First-principles data

Q: What does PBEsol give for monoclinic ZrTiN in C2/m?
A: The bulk elastic modulus is 169 GPa.

Q: What does PET-OMat-S (machine-learned potential) give for Li2BaCaBi2 in C2/m?
A: The bulk elastic modulus is 29 GPa.

Q: What does PBEsol give for cubic Cu6InO8 in Fm-3m?
A: The bulk elastic modulus is 149 GPa.

Q: What does PBEsol give for rhombohedral Ta7Mo in R-3m?
A: The bulk elastic modulus is 216 GPa.

Q: What does PBEsol give for rhombohedral IrCo7 in R-3m?
A: The bulk elastic modulus is 242 GPa.

Q: What does PET-OMat-S (machine-learned potential) give for monoclinic Cr5Mn in C2/m?
A: The bulk elastic modulus is 176 GPa.

Q: What does SevenNet-l3i5 (machine-learned potential) give for triclinic Ir3RhP8 in P1?
A: The bulk elastic modulus is 176 GPa.

Q: What does PET-OMat-S (machine-learned potential) give for monoclinic Hf3Ti3Mo2N8 in P2/m?
A: The bulk elastic modulus is 268 GPa.

Q: What does PBEsol give for tetragonal Sn5As4P in I4/mmm?
A: The bulk elastic modulus is 75 GPa.

Task: estimate the r2SCAN result for 9R-barium metasilicate.
Answer: bulk elastic modulus 150 GPa

Q: What does PBEsol give for orthorhombic Hf2Ti2Mn3Ir in Pmmm?
A: The bulk elastic modulus is 193 GPa.

Q: What does PET-OMat-S (machine-learned potential) give for In3Te2SeS in P-1?
A: The bulk elastic modulus is 32 GPa.

Task: estimate the MACE-MPA-0 (machine-learned potential) result for rhombohedral La6Li6BiSb7 in R3.
Answer: bulk elastic modulus 38 GPa

Q: What does PET-OMat-S (machine-learned potential) give for monoclinic Cu2AlGaBr8 in C2?
A: The bulk elastic modulus is 6 GPa.

Q: What does PET-OMAD-S (machine-learned potential) give for K4ICl3 in Pm-3m?
A: The bulk elastic modulus is 16 GPa.

Q: What does PET-OMat-S (machine-learned potential) give for LaIrGa3 in I4mm?
A: The bulk elastic modulus is 82 GPa.

Q: What does r2SCAN give for monoclinic MgCdS2 in Cm?
A: The bulk elastic modulus is 61 GPa.

Task: estimate the PET-OMat-S (machine-learned potential) result for orthorhombic ZnWSe4 in Pnc2.
Answer: bulk elastic modulus 54 GPa

Q: What does r²SCAN+D3(BJ) give for monoclinic Zr2TaSe4STe in Cm?
A: The bulk elastic modulus is 33 GPa.

Q: What does PET-MAD-S 1.6 (machine-learned potential) give for HgZn2Te3 in I-4m2?
A: The bulk elastic modulus is 45 GPa.

Q: What does PET-OMAD-S (machine-learned potential) give for trigonal Hf4Sb2AsP in P-3m1?
A: The bulk elastic modulus is 120 GPa.

Task: estimate the PET-OMat-S (machine-learned potential) result for monoclinic Hf4NiGe4 in C2/m.
Answer: bulk elastic modulus 134 GPa

Q: What does PBEsol give for W4Pt5Cu in P4/mmm?
A: The bulk elastic modulus is 295 GPa.

Task: estimate the PBEsol result for trigonal Li3AcBi2 in P-3m1.
Answer: bulk elastic modulus 38 GPa

In experiments on ZnV2O6 (monoclinic ambient phase, C2/m), the bulk modulus is 129 GPa (300 K, high-pressure synchrotron powder XRD).
Task: estimate the PBEsol+U result for ZnV2O6 in Amm2.
Answer: bulk elastic modulus 75 GPa

Q: What does PBEsol give for Ba3Sr3Ir3Al2Ga in Cm?
A: The bulk elastic modulus is 24 GPa.

Q: What does LDA give for cubic TaNbW2 in F-43m?
A: The bulk elastic modulus is 269 GPa.

Q: What does SOGGA11 give for Ca6SeTe5 in C2/m?
A: The bulk elastic modulus is 38 GPa.

Q: What does SevenNet-0 (machine-learned potential) give for tetragonal Nb5MoPt2 in P-4m2?
A: The bulk elastic modulus is 209 GPa.

Task: estimate the PET-OMat-S (machine-learned potential) result for tetragonal Sc5PtIn4 in P4/mmm.
Answer: bulk elastic modulus 73 GPa

Task: estimate the r2SCAN result for trigonal Zr2S in P-3m1.
Answer: bulk elastic modulus 127 GPa

Task: estimate the PBEsol result for tetragonal Ca3La4 in I4/mmm.
Answer: bulk elastic modulus 23 GPa